DFT results

[r2SCAN+D4] Sb2Se2Te [R-3m]: electron effective mass = 0.11 m₀
[SCAN] HfSnO4 [Cmmm], neutral Sn vacancy, under +1.6% of biaxial strain in the (100) plane ({110} on the underlying tetragonal axes), 24-atom cell, from the pure elements (remark: doubtful: it includes the strain energy of another functional's geometry): formation enthalpy = 11.67 eV
[revPBE+D3(BJ)] δ-GaSe [P6_3mc], nanosheet, 4 ML: VBM depth below vacuum = 5.11 eV [experiment: GaSe (phase not stated): ionisation energy = 5.4 eV]
[DFT (PBE)] In2CTe [R3m], neutral V_In center (3-fold site), -1% biaxial epitaxial strain on (0001) (ordered-phase indexing), 28-atom simulation cell, elemental phases as reference (remark: doubtful): formation enthalpy = 3.36 eV
[DFT (PBE)] ordered BaZr0.5Ti0.5O3 [P4mm], F_O center (next to 2 Zr), sublattice concentration 1/24 (remark: doubtful): total magnetization of the cell = 0.259 μ_B, maximum spin magnetic moment on a single atom = 0.033 μ_B
[PET-OMat-S (machine-learned potential)] Mn3Co [Pm-3m]: compression modulus = 144 GPa
[PBE+D3(BJ)] InS [C2/m], nanosheet, 3 ML: VBM depth below vacuum = 5.80 eV
[r2SCAN+D3(BJ)] SnPtS2Se2 [P3m1], Nb_Sn center, sublattice concentration 1/4: a = 3.682 angstrom, unit-cell parameter c = 11.38 angstrom, average distance from the dopant site to its 6 nearest neighbors = 2.550 angstrom, relative change in volume per atom = -0.848 %
[rev-vdW-DF2] orthorhombic GeS [Pnma], nanosheet, 3 ML: electron affinity = 3.76 eV [experiment: GeS (Pnma): electron affinity = 4.11 eV (photoemission ionisation energy minus band gap)]
[DFT (PBE)] VIr3(111) surface [Pm-3m], slab thickness = 11.0 Å (remark: doubtful: it includes the strain energy of another functional's geometry): surface energy per unit area = 2.79 J m-2
[PBE0@PBE] beta-TaNO(001) surface [P2_1/c], slab thickness = 7.7 Å: electron affinity = 4.05 eV
[TPSS] cubic Mg2Ge, Sb_Ge center, sublattice concentration 1/8: substitution energy E_sub = 0.08 eV
[DFT (PBE)] Pt2Ni3Cu, (001) film, about 12 Å thick ({101} on the underlying tetragonal axes), with Co for the outermost Ni: net magnetization = 0.56 μB/atom
[DFT (PBEsol)] SnGeSi(100) surface [Ima2], 4.1 Å thick hydrogen-passivated film: VBM depth below vacuum = 4.90 eV
[DFT (PBE)] Fe4Sb3AsS4 [P1]: electron effective mass = 1.01 m₀
[WC] CaCdSSe [Pmm2]: calculated maximum bandgap in the neighbourhood of the Fermi energy = 1.558 eV, calculated E_LUMO − E_HOMO = 1.558 eV
[optB88-vdW] ordered Ba0.5Sr0.5Zr0.5Ti0.5O3 [Pmmm]: hole effective mass (harmonic mean over directions) = 1.384 m₀
[DFT (PBEsol)] C40 NbSi2: volume = 14.4 A^3/atom [experiment: volume = 14.60 Å³/atom (diffraction)]
[SCAN] ordered NiGe0.5Si0.5 [Pmm2]: mean density of states in a window of roughly ±0.2 eV centred on E_F = 0.282 states/eV per atom, mean Fermi speed = 6.119 10⁵ m/s
[DFT (PBEsol)] stannite Cu2ZnSnSe4, Ni_Cu center, sublattice concentration 1/8: substitution energy E_sub = 0.44 eV
[DFT (PBE)] AgLiS [Cmcm], (100) surface, 9.0 Å film: surface energy per unit area = 0.38 J m-2
[HSE06 hybrid DFT] HfZrTi2O8 [Cm]: calculated maximum bandgap in the neighbourhood of the Fermi energy = 4.447 eV, calculated E_LUMO − E_HOMO = 4.447 eV
[PET-OMat-S (machine-learned potential)] ordered PdGe0.5Si0.5 [Pm]: formation enthalpy = -0.48 eV atom⁻¹
[PBE+D2] rutile RuO2(001) surface, slab thickness = 6.2 Å: mean density of states in a window of roughly ±0.2 eV centred on E_F = 0.576 states/eV per atom
[DFT (PBE)] ordered Si0.375Ge0.625 [P-43m] (remark: doubtful: it includes the strain energy of another functional's geometry): mixing energy relative to Si and Ge in the Fd-3m structure = 20.51 meV/atom
[DFT (PBE)] LiYS2 [R-3m]: a = 3.909 angstrom, unit-cell parameter c = 18.52 angstrom [experiment: a = 3.898, c = 18.56 Å]
[DFT-LDA] ordered Si0.5Ge0.375Sn0.125 [Pmm2], neutral V_Si center (site 3 of 4), 32-atom cell, μ_i = μ_i(pure element) (remark: doubtful): formation enthalpy = 2.57 eV
[DFT-LDA] CsCl, slab cut parallel to the (110) plane, thickness ≈ 14 Å, Br substituted for the outermost Cl: electron affinity = 0.78 eV
[DFT (PBEsol)] ordered NbS1.5Te0.5 [Pmn2_1], nanosheet, 3 ML (remark: doubtful): work function Φ = 5.83 eV
[DFT-LDA] willemite-II Si3N4, neutral V_Si center, 28-atom supercell: total magnetization of the cell = 4 μ_B, maximum spin magnetic moment on a single atom = 0.599 μ_B
[DFT-LDA] ordered BiSbSe1.5Te1.5(010) surface [Cm], slab thickness = 8.4 Å (remark: doubtful: it includes the strain energy of another functional's geometry): surface energy per unit area = 0.44 J m-2
[DFT (PBE)] HfNi4As2, slab cut parallel to the (001) plane, ~8 Å thick, indexed on the ordered crystal's axes, outermost Ni replaced by Pt: mean NN distance = 2.417 angstrom, height difference Δz between the highest and lowest atoms = 6.748 angstrom, nearest-neighbor distance between a substituted site and the rest of the film = 2.428 angstrom